Calculated properties

BaAl2HfO6 in P4/mmm | PBEsol | theoretical smallest direct gap: 2.490 eV
cubic double perovskite Ba₂YNbO₆, in the unit cell of Ba₂ScNbO₆ | HSEsol | theoretical smallest direct gap: 4.516 eV [observed: unstrained Ba2YNbO6 (Fm-3m): band gap 3.8 eV (powder, diffuse reflectance)]
M'-YTaO₄ in P2/c, No. 13, external pressure of 5 GPa | HSE06@PBE | theoretical smallest direct gap: 6.342 eV [observed: YTaO4 (C2/c) at ambient pressure: band gap 5.0 eV (transmittance)]
Bi2Te3 in R-3m, +0.75% biaxial strain in the (0001) plane | HSE06@PBE | theoretical smallest direct gap: 0.475 eV [observed: unstrained Bi2Te3 (R-3m): smallest direct gap 0.18 eV]
ordered GaP₀.₅Sb₀.₅ in P4̄m2, No. 115 | PBE+D3(BJ) | theoretical smallest direct gap: 0.170 eV
Ta₂O₅ in Cmmm, No. 65, ε_[001] = -2.4%, uniaxial | revTPSS | theoretical smallest direct gap: 2.855 eV [observed: unstrained Ta2O5 (Amm2): band gap 4.0 eV (powder, diffuse reflectance)]
6H-SiC, starting from P63mc structure 2 | PBE0@PBE | theoretical smallest direct gap: 4.830 eV [observed: SiC (3C, F-43m): smallest direct gap 6.0 eV (298 K)]
GaAlSb2 in P-4m2 | revPBE+D3(BJ) | theoretical smallest direct gap: 0.723 eV
YSc₂AlN₄ in I4/mmm, No. 139 | vdW-DF | theoretical smallest direct gap: 0.497 eV
2H-CuGaO2 in P63/mmc | r2SCAN+rVV10 | theoretical smallest direct gap: 2.155 eV [observed: CuGaO2 (Pna21): optical gap 1.47 eV (at an unstated temperature, by diffuse reflectance, on a powder)]
Mg₂PBr in R3m, No. 160 | PBE0@PBE | theoretical smallest direct gap: 1.882 eV
YScN₂ in P4/mmm, No. 123, ε_[100] = -3%, uniaxial | HSE06 (remark: doubtful: the step to a band edge, which was taken from another method's bands, may not hold here) | theoretical smallest direct gap: 0.830 eV
KAuTe5 in Ibam | PBEsol | theoretical smallest direct gap: 0.475 eV
In5AlP4As2 in Cm | PBEsol | theoretical smallest direct gap: 0.601 eV
MoSeTe in P63mc | GW (G0W0@PBE) | theoretical smallest direct gap: 1.545 eV
SrClI in F-43m | r²SCAN | theoretical smallest direct gap: 4.833 eV
ordered GaP₀.₄As₀.₆ in R3m, No. 160 | HSEsol | theoretical smallest direct gap: 1.743 eV [observed: GaP0.4As0.6 (alloy, F-43m): band gap 1.91 eV (300 K)]
ordered PbS₀.₄Se₀.₆ in C2/m, No. 12 | HSE06@PBE | theoretical smallest direct gap: 0.589 eV
Al₃B₅N₈ in Pmm2, No. 25, external pressure of 4.5 GPa | PBE0@PBE | theoretical smallest direct gap: 5.081 eV
ordered MgSe₀.₅S₀.₅ in P4̄m2, No. 115 | HSE06 | theoretical smallest direct gap: 3.850 eV
BaPbZr₂O₆ in P4/mmm, No. 123 | PBE | theoretical smallest direct gap: 3.499 eV
CdZnAl₄O₈ in F4̄3m, No. 216, external pressure of 20 GPa | PBEsol0 | theoretical smallest direct gap: 6.263 eV
Mg₄ZrN₄ in P4̄3m, No. 215 | PBE0@PBE | theoretical smallest direct gap: 4.572 eV
Y₃Ge₆N₁₁ in P4bm, No. 100, +1.5% (001) biaxial strain | HSE06@PBE | theoretical smallest direct gap: 3.985 eV
double perovskite Ba₂YTaO₆ in Fm3̄m, No. 225 | PBE | theoretical smallest direct gap: 3.527 eV [observed: band gap 4.6 eV (powder, diffuse reflectance)]
ordered Mg₀.₂₅Zn₀.₇₅S in P3m1, No. 156, in the unit cell of CdZn₃S₄ | HSE06@PBE | theoretical smallest direct gap: 3.414 eV [observed: Mg0.25Zn0.75S (alloy, P63mc): band gap 3.95 eV (film, 300 K, optical transmission)]
Ga3Se2S in Cm | PBE+D3(BJ) | theoretical smallest direct gap: 1.040 eV
TaVO5 in P2/m, +1% biaxial strain in the (001) plane | HSEsol | theoretical smallest direct gap: 2.586 eV
CaSnF₄ in P4/nmm, No. 129, in the unit cell of CaGeF₄ | PBE+D3(BJ) | theoretical smallest direct gap: 3.478 eV
3R-CuRhO₂ | vdW-DF-cx | theoretical smallest direct gap: 1.011 eV
ordered AlP₀.₇₅As₀.₂₅ in R3m, No. 160, sheared by +6.75% between the [11̄00] and [0001] axes | BLYP | theoretical smallest direct gap: 2.180 eV
SrMnSbF in P4/nmm, -1.5% uniaxial strain along [001] | PBEsol | theoretical smallest direct gap: 0.544 eV